Calculated properties

8-formula-unit anatase TiO₂ cell containing 1 Pb_Ti and 2 F_O, lowest arrangement found, stress-free, space group P-42m, the ideal anatase cell's axes a ≤ b by DFT-LDA (remark: not checked against measurements) → a-axis length 3.757 angstrom, unit-cell dimension b 3.757 angstrom, unit cell parameter c 10.464 angstrom, volume per formula unit 36.92 Å3
rutile TiO2 with 1 Gd for Ti and 1 F for O in 8 formula units, lowest arrangement found, stress-free, space group P1, the ideal rutile cell's axes a ≤ b by r²SCAN+rVV10 (remark: not checked against measurements) → a-axis length 4.712 angstrom, unit-cell dimension b 4.712 angstrom, unit cell parameter c 3.027 angstrom, volume per formula unit 33.55 Å3, max(abs(α − 90°), abs(β − 90°), abs(γ − 90°)) 3.5 degrees
h-BN-like Al₀.₇₅Sc₀.₂₅N with 12.5% Zr and 4.17% compensating vacancies on the cation sublattice, constrained to be planar, stress-free, one quasi-random Al28Sc12Zr6N48 cell by r2SCAN meta-GGA (remark: not checked against measurements) → cell length a 3.462 angstrom, c lattice parameter 4.369 angstrom
polar o-ZrO₂ with 3.12% of the cations replaced by Ca and 1.56% of the O sites left vacant as compensation, stress-free, one quasi-random Zr31CaO63 cell by DFT-LDA (remark: not checked against measurements) → cell length a 5.214 angstrom, cell length b 5.020 angstrom, c lattice parameter 5.051 angstrom
wurtzite AlN with Zn on 4.17% of the cation sites and Sn on 4.17% of the cation sites, stress-free, one quasi-random Al44Zn2Sn2N48 cell by DFT-LDA (remark: not checked against measurements) → cell length a 3.108 angstrom, c lattice parameter 4.986 angstrom
Lu-substituted wurtzite Al₀.₈₃Sc₀.₁₇N (2.08% cation-site substitution), stress-free, one quasi-random Al39Sc8LuN48 cell by r²SCAN+rVV10 (remark: not checked against measurements) → cell length a 3.190 angstrom, c lattice parameter 5.018 angstrom
polar o-Hf₀.₅Zr₀.₅O₂ with 6.25% of the cations replaced by Al and 1.56% of the O sites left vacant as compensation, (111) film at +2% biaxial strain, one quasi-random Hf15Zr15Al2O63 cell by r2SCAN meta-GGA (remark: not checked against measurements) → cell length a 5.292 angstrom, cell length b 5.083 angstrom, c lattice parameter 5.075 angstrom
charge-compensated Al/Sc co-doped polar orthorhombic Hf₀.₅Zr₀.₅O₂ (Pca2_1) with Al on 6.25% and Sc on 6.25% of cation sites and vacancies on 3.12% of O sites, stress-free, one quasi-random Hf14Zr14Al2Sc2O62 cell by r2SCAN meta-GGA (remark: not checked against measurements; a more distorted form of the stress-free polar phase is lower) → cell length a 5.231 angstrom, cell length b 5.044 angstrom, c lattice parameter 5.056 angstrom
polar o-Hf₀.₅Zr₀.₅O₂ with 9.38% of the cations replaced by Mg and 4.69% of the O sites left vacant as compensation, stress-free, one quasi-random Zr15Hf14Mg3O61 cell by HSE06 hybrid DFT (remark: not checked against measurements) → cell length a 5.209 angstrom, cell length b 5.050 angstrom, c lattice parameter 5.077 angstrom
rutile TiO₂ with 1 Ti replaced by Al and 1 by Ta in a supercell of 8 formula units, lowest arrangement found, (110) film clamped to the lattice of SnO2, space group Cm, the ideal rutile cell's axes a ≤ b by r²SCAN+rVV10 (remark: not checked against measurements; functionals give different space groups; for one orientation of the dopants) → a-axis length 4.599 angstrom, unit-cell dimension b 4.599 angstrom, unit cell parameter c 3.201 angstrom, volume per formula unit 33.76 Å3, max(abs(α − 90°), abs(β − 90°), abs(γ − 90°)) 4.1 degrees
layered hexagonal GaN doped with 58.3 cat% Sc, held flat, stress-free, one quasi-random Sc28Ga20N48 cell by r²SCAN+rVV10 → cell length a 3.553 angstrom, c lattice parameter 4.499 angstrom
1T-NiTe₂ by DFT (PBEsol) (remark: without dispersion, so weakly bound layers or chains may lie too far apart) → cell length a 3.833 angstrom, unit-cell parameter c 5.144 angstrom; vs expt.: a = 3.855 Å (CdI2 type)
wurtzite GaN with Mg on 4.17% of the cation sites and Ti on 4.17% of the cation sites, stress-free, one quasi-random Ga44Mg2Ti2N48 cell by r²SCAN+rVV10 (remark: not checked against measurements) → cell length a 3.189 angstrom, c lattice parameter 5.177 angstrom
a (111) superlattice of rock-salt SrO and BaO, 1 and 1 cation planes in turn, stress-free, space group R-3m, pseudocubic axes a ≤ b ≤ c by DFT (PBEsol) (remark: not checked against measurements) → a-axis length 5.309 angstrom, unit-cell dimension b 5.309 angstrom, unit cell parameter c 5.309 angstrom, volume per formula unit 37.40 Å3, max(abs(α − 90°), abs(β − 90°), abs(γ − 90°)) 0.2 degrees
GdScO₃ in its perovskite form, (001) film at -3% biaxial strain, space group P21/m, pseudocubic axes a ≤ b by DFT-LDA (remark: not checked against measurements) → a-axis length 3.787 angstrom, unit-cell dimension b 3.787 angstrom, unit cell parameter c 4.022 angstrom, volume per formula unit 57.60 Å3, mean bridging-anion bond angle between neighbouring octahedra 141.0 degrees, max(abs(α − 90°), abs(β − 90°), abs(γ − 90°)) 3.0 degrees
cation-deficient wurtzite GaN with 6.25% of cation sites vacant to compensate Ti on 18.8% of cation sites, stress-free, one quasi-random Ga36Ti9N48 cell by r2SCAN meta-GGA (remark: not checked against measurements) → cell length a 3.218 angstrom, c lattice parameter 5.158 angstrom
CuZr₂Si₄ (Cmcm), axes c < a < b by r2SCAN meta-GGA → cell length a 3.691 angstrom, unit cell dimension b 33.035 angstrom, unit-cell parameter c 3.675 angstrom
Ce-alloyed polar Pca2₁ HfO₂ with Ce on 12.5% of cation sites, (111) film at -2% biaxial strain, one quasi-random Hf28Ce4O64 cell by DFT-LDA (remark: not checked against measurements) → cell length a 5.167 angstrom, cell length b 5.003 angstrom, c lattice parameter 5.042 angstrom
polar o-ZrO₂ with 3.12% of the cations replaced by Sr and 1.56% of the O sites left vacant as compensation, (111) film at 0% biaxial strain, one quasi-random Zr31SrO63 cell by r2SCAN meta-GGA (remark: not checked against measurements) → cell length a 5.296 angstrom, cell length b 5.078 angstrom, c lattice parameter 5.120 angstrom
B27-TiB, axes b < c < a by r2SCAN meta-GGA → cell length a 6.102 angstrom, unit cell dimension b 3.047 angstrom, unit-cell parameter c 4.557 angstrom; vs expt.: a = 6.12, b = 3.06, c = 4.56 Å (diffraction, on the paper's own axes)
AlAu (P2₁/m) by RPBE → cell length a 6.4464 angstrom, unit cell dimension b 3.4502 angstrom, unit-cell parameter c 6.4727 angstrom
(Zn, Mo)-codoped GaN in the rocksalt structure (12.5% and 4.17% of cation sites, respectively), stress-free, one quasi-random Ga40Zn6Mo2N48 cell by DFT (PBEsol) (remark: not checked against measurements) → cell length a 4.249 angstrom
In-substituted wurtzite GaN (16.7% cation-site substitution), stress-free, one quasi-random Ga40In8N48 cell by HSE06 hybrid DFT (remark: not checked against measurements) → cell length a 3.243 angstrom, c lattice parameter 5.263 angstrom
wurtzite GaN with Mg on 25% of the cation sites and Mo on 8.33% of the cation sites, stress-free, one quasi-random Ga32Mg12Mo4N48 cell by r²SCAN+rVV10 (remark: not checked against measurements) → cell length a 3.250 angstrom, c lattice parameter 5.209 angstrom
zinc blende GaN with Mg on 8.33% of the cation sites and Ti on 8.33% of the cation sites, stress-free, one quasi-random Ga40Mg4Ti4N48 cell by r²SCAN+rVV10 (remark: not checked against measurements) → cell length a 4.514 angstrom
Mg and Ge co-doped wurtzite GaN (12.5% and 12.5% of cation sites, respectively), stress-free, one quasi-random Ga36Mg6Ge6N48 cell by HSE06 hybrid DFT (remark: not checked against measurements) → cell length a 3.199 angstrom, c lattice parameter 5.184 angstrom
polar orthorhombic (Pca21) HfO2 with Be on 9.38% of the cation sites and compensating vacancies on 4.69% of the O sites, stress-free, one quasi-random Hf29Be3O61 cell by r2SCAN meta-GGA (remark: not checked against measurements; the polar phase is strongly distorted; a more distorted form of the stress-free polar phase is lower) → cell length a 5.216 angstrom, cell length b 5.047 angstrom, c lattice parameter 5.033 angstrom
polar orthorhombic (Pca21) Hf0.5Zr0.5O2 with Sn on 12.5% of the cation sites, stress-free, one quasi-random Hf14Zr14Sn4O64 cell by r2SCAN meta-GGA (remark: not checked against measurements) → cell length a 5.292 angstrom, cell length b 5.042 angstrom, c lattice parameter 5.086 angstrom
polar o-Hf₀.₅Zr₀.₅O₂ with 6.25% of the cations replaced by Gd and 1.56% of the O sites left vacant as compensation, (111) film at -2% biaxial strain, one quasi-random Hf15Zr15Gd2O63 cell by DFT (PBEsol) (remark: not checked against measurements) → cell length a 5.208 angstrom, cell length b 5.022 angstrom, c lattice parameter 5.069 angstrom
rutile TiO₂ with 1 Ti replaced by Gd and 1 by Ta in a supercell of 8 formula units, lowest arrangement found, stress-free, space group P1, the ideal rutile cell's axes a ≤ b by DFT-LDA (remark: not checked against measurements) → a-axis length 4.649 angstrom, unit-cell dimension b 4.654 angstrom, unit cell parameter c 3.013 angstrom, volume per formula unit 32.58 Å3, max(abs(α − 90°), abs(β − 90°), abs(γ − 90°)) 1.6 degrees
SrTiO₃ perovskite containing 1 titanium vacancy and 2 oxygen vacancies per 4 formula units, lowest arrangement found, stress-free, space group P1, pseudocubic axes a ≤ b ≤ c by r²SCAN+rVV10 (remark: not checked against measurements) → a-axis length 3.824 angstrom, unit-cell dimension b 3.866 angstrom, unit cell parameter c 4.044 angstrom, volume per formula unit 59.66 Å3, mean bridging-anion bond angle between neighbouring octahedra 166.6 degrees, max(abs(α − 90°), abs(β − 90°), abs(γ − 90°)) 3.8 degrees
charge-compensated La/Ga co-doped polar orthorhombic ZrO₂ (Pca2_1) with La on 3.12% and Ga on 3.12% of cation sites and vacancies on 1.56% of O sites, stress-free, one quasi-random Zr30LaGaO63 cell by r2SCAN meta-GGA (remark: not checked against measurements) → cell length a 5.288 angstrom, cell length b 5.066 angstrom, c lattice parameter 5.120 angstrom